C3H4KN3O4 (C2/m): calculated and measured properties

### Volume
| source | value | notes |
|---|---|---|
| r2SCAN+rVV10 | 10.06 Å³/atom | calculated |
| lab | 10.49 Å³/atom | 150 K, diffraction |